DFT results

compound & symmetry & theory & volume per atom [Å³ per atom] & experiment \\
\hline
Nb11W & Immm & r2SCAN & 17.8 & - \\
Bi$_2$Sn$_2$Te$_2$S$_3$ & P-3m1 & r²SCAN+rVV10 & 28.4 & - \\
Sc$_3$Cu$_3$Zn$_8$ & Immm & r2SCAN & 15.4 & - \\
Mg$_2$SnBi & P4/mmm & r²SCAN+rVV10 & 24.7 & - \\
Ti$_2$CrIn & P4/mmm & r2SCAN & 16.5 & - \\
CoMnO$_4$ & Pmc2$_1$ & r²SCAN+U+rVV10 & 10.2 & - \\
La$_4$SBr$_5$ & C2/m & r²SCAN+rVV10 & 31.4 & - \\
AgPdSe$_2$ & R3m & r2SCAN & 21.6 & - \\
Sc2HfCu4Si4 & Immm & r2SCAN & 14.7 & - \\
Ta$_2$VMo & Fm-3m & r2SCAN & 16.5 & - \\
AuGa$_5$ & C2/m & r2SCAN & 18.2 & - \\
Ba$_5$(O$_2$)(PO$_4$)$_3$ & P6$_3$/m & r2SCAN & 15.9 & - \\
La$_5$B$_3$O$_{13}$ & P6$_3$/m & r2SCAN & 12.8 & - \\
La$_3$Ga$_3$Si & Imm2 & r2SCAN & 25.8 & - \\
Ca6Pt2Au & Immm & r2SCAN & 28.8 & - \\
C$_6$H$_6$Cl$_2$CuN$_4$ & P-1 & r²SCAN+rVV10 & 11.7 & volume = 12.25 Å³/atom (173 K, diffraction) \\
Zr$_2$TiPd$_4$As$_4$ & Pm & r2SCAN & 17.6 & - \\
KH2PO4 & P21/c & r2SCAN & 12.0 & KH2PO4 (Fdd2): volume = 11.85 Å³/atom (diffraction) \\
Sr$_2$Rh$_2$Zn$_3$ & C2/m & r2SCAN & 21.1 & - \\
Sr$_2$CdBr$_6$ & P-3 & r²SCAN+rVV10 & 28.6 & - \\
Sc$_2$MoFe$_3$ & P6$_3$/mmc & r2SCAN & 15.4 & - \\
LaScP & I4/mmm & r2SCAN & 23.8 & - \\
Ti$_2$AgZn & P4/mmm & r2SCAN & 16.2 & - \\
LiCm$_2$HO$_3$ & Immm & r2SCAN & 11.3 & - \\
Zr$_2$Pd$_9$Sb & P4/mmm & r2SCAN & 16.1 & - \\
Rb3La2NpS6 & C2/m & r²SCAN+rVV10 & 29.8 & - \\
MgRuB4 & Pbam & r2SCAN & 9.3 & - \\
TiNb$_{14}$Pt & Cmmm & r2SCAN & 17.7 & - \\
AuNSr$_2$ & R3m, #160 & r2SCAN & 24.2 & AuNSr2 (Cmcm): volume = 23.61 Å³/atom (diffraction) \\
C$_{28}$H$_{34}$ & P-1 & r²SCAN+rVV10 & 8.4 & volume = 8.90 Å³/atom (120 K, diffraction) \\
Hf$_2$Pd$_3$Au$_4$ & C2/m & r2SCAN & 16.9 & - \\
Ca$_3$Ir$_4$Ge$_4$ & I-43m & r2SCAN & 19.8 & - \\